Computed values

CaZnO2 [P3m1]; HSE06; calculated min. direct gap 2.989 eV
BaCaZr<sub>2</sub>O<sub>6</sub> [No. 121]; MACE-MPA-0 (machine-learned potential); frequency of the lowest Γ-point optical mode (negative values denote imaginary frequencies) -110.6 cm⁻¹
TaNbN<sub>2</sub> [No. 156], under uniaxial strain of +2% in the [11-20] direction; PBEsol; unit cell dimension a 2.954 angstrom; c-axis lattice parameter 16.55 angstrom; ρ 11.88 g/cm³; ⟨d<sub>NN</sub>⟩ 2.187 angstrom; shortest Ta–neighbor distance in the first coordination shell 2.183 angstrom; distance from Ta to its farthest first-shell neighbor 2.213 angstrom
Y3AlN4 [Pm]; r2SCAN+D3(BJ); calculated E<sub>g</sub> 2.21 eV
Hf<sub>2</sub>ZrCN<sub>2</sub> [No. 44]; PET-OMat-S (machine-learned potential) (remark: without LO-TO splitting); ω<sub>max</sub>(Γ) 594 cm⁻¹
rock-salt YP; PBE; average volume per atom 22.7 Å^3/atom [experiment: volume 22.69 Å³/atom (diffraction)]
Mg4SSe2Te [Cm]; BLYP (remark: doubtful); reciprocal of the direction-averaged inverse hole effective mass 0.728 mₑ
AlB<sub>5</sub>P<sub>6</sub> [No. 8], uniaxial ε_[100] = +1.6%, ε<sub>⊥</sub> = 0; GFN1-xTB (tight binding); calculated min. direct gap 1.485 eV